Computed values

ordered PbZr0.5Ti0.5O3 in P4mm; LAK; theoretical widest gap near the Fermi level: 2.289 eV; theoretical gap between filled and empty levels: 2.289 eV
wurtzite-derived BeSiN2, substitutional Co impurity at the Be site, substitution level 1/8; GW (G₀W₀@r²SCAN); theoretical widest gap near the Fermi level: 3.662 eV; theoretical gap between filled and empty levels: 3.662 eV
GaS in Pnnm, substitutional I impurity at the S site, substitution level 1/16; SCAN; theoretical widest gap near the Fermi level: 1.724 eV; theoretical gap between filled and empty levels: 0.000 eV; vs experiment: undoped GaS (β): band gap = 2.5 eV (indirect)
MgCu2SiSe4 in Pmn21, Ag substituting for Cu, 1 in 8; r2SCAN; theoretical widest gap near the Fermi level: 1.310 eV; theoretical gap between filled and empty levels: 1.310 eV
ordered SnPtS2.5Se1.5 in Pm, neutral S vacancy defect (site 5 of 5), cell size N_atoms = 24; r²SCAN+D3(BJ); theoretical widest gap near the Fermi level: 0.300 eV; theoretical gap between filled and empty levels: 0.233 eV
Ag2CdSnTe4 in I-42m, Se substituting for Te, 1 in 16; evGW0@r²SCAN; theoretical widest gap near the Fermi level: 0.365 eV; theoretical gap between filled and empty levels: 0.365 eV
Mg3Y2Si3N8 in Pm, neutral Mg vacancy defect (site 2 of 2), cell size N_atoms = 32; HSE06 (remark: doubtful); theoretical widest gap near the Fermi level: 1.203 eV
CaSn2O4 in Imma, substitutional Sb impurity at the Sn site (6-fold site), substitution level 1/8; LDA; theoretical widest gap near the Fermi level: 1.039 eV; theoretical gap between filled and empty levels: 0.000 eV
Ga3Al2N4P in Cm; TASK; theoretical widest gap near the Fermi level: 1.391 eV; theoretical gap between filled and empty levels: 1.391 eV
BaSr2S3 in Immm, Sc substituting for Sr, 1 in 10; MGGAC; theoretical widest gap near the Fermi level: 2.947 eV; theoretical gap between filled and empty levels: 0.000 eV
InSb2O4Br in P4/mmm; M06-2X; theoretical widest gap near the Fermi level: 4.357 eV; theoretical gap between filled and empty levels: 4.357 eV
stannite Cu2CdSnS4 in I-42m; sX-LDA (remark: doubtful); theoretical widest gap near the Fermi level: 1.191 eV; vs experiment: band gap = 1.38 eV
ordered Sc0.5In0.5N in P-4m2; HSE06; theoretical widest gap near the Fermi level: 2.323 eV; theoretical gap between filled and empty levels: 2.323 eV
Si15C in Cmm2; sX-LDA; theoretical widest gap near the Fermi level: 0.616 eV; theoretical gap between filled and empty levels: 0.616 eV
Ga5AlP3Sb3 in Pmm2, neutral Al-on-P antisite (site 3 of 3), cell size N_atoms = 24; DSH (remark: doubtful: the moment doesn't fit the electron count, so bands are partly filled on this k-mesh); theoretical widest gap near the Fermi level: 0.490 eV; theoretical gap between filled and empty levels: 0.000 eV; net spin moment of the cell: 1.25 μB; largest spin moment on one atom: 0.246 μB
GdScO3 in Pnma; PBEsol0; theoretical widest gap near the Fermi level: 6.882 eV; theoretical gap between filled and empty levels: 6.882 eV; largest spin moment on one atom: 6.854 μB
Rb2B2Se7 in P-1; HSE06; theoretical widest gap near the Fermi level: 2.835 eV; theoretical gap between filled and empty levels: 2.835 eV
sanmartinite (ZnWO4), substitutional Re impurity at the W site, substitution level 1/4; vdW-DF-C09; theoretical widest gap near the Fermi level: 2.318 eV; theoretical gap between filled and empty levels: 0.000 eV
wurtzite ZnS in P63mc, Ir substituting for Zn, 1 in 18; HSE06; theoretical widest gap near the Fermi level: 1.941 eV; theoretical gap between filled and empty levels: 1.941 eV; net spin moment of the cell: 3 μB; largest spin moment on one atom: 1.664 μB; vs experiment: undoped ZnS (2H, P63mc): band gap = 3.89 eV
Zr2Sn3S5Se5 in P3m1; r²SCAN0; theoretical widest gap near the Fermi level: 2.015 eV; theoretical gap between filled and empty levels: 2.015 eV
Cs2AgBiBr6 in I4/mmm, substitutional I impurity at the Br site, substitution level 1/18; PBEsol; theoretical widest gap near the Fermi level: 0.971 eV; theoretical gap between filled and empty levels: 0.971 eV; vs experiment: undoped Cs2AgBiBr6 (double perovskite, Fm-3m): band gap = 1.95 eV
GaAl5As3Sb3 in Pm, neutral As-on-Al antisite (site 3 of 5), cell size N_atoms = 48; evGW@r²SCAN; theoretical widest gap near the Fermi level: 0.799 eV; theoretical gap between filled and empty levels: 0.799 eV
PdGeSe4, neutral Ge vacancy defect in a sheet, cell size N_atoms = 36; HSE12; theoretical widest gap near the Fermi level: 0.662 eV; theoretical gap between filled and empty levels: 0.662 eV
scheelite-type BaWO4 in I41/a, Bi substituting for Ba, 1 in 4; HSE06; theoretical widest gap near the Fermi level: 3.897 eV; theoretical gap between filled and empty levels: 1.183 eV; net spin moment of the cell: 1 μB; largest spin moment on one atom: 0.460 μB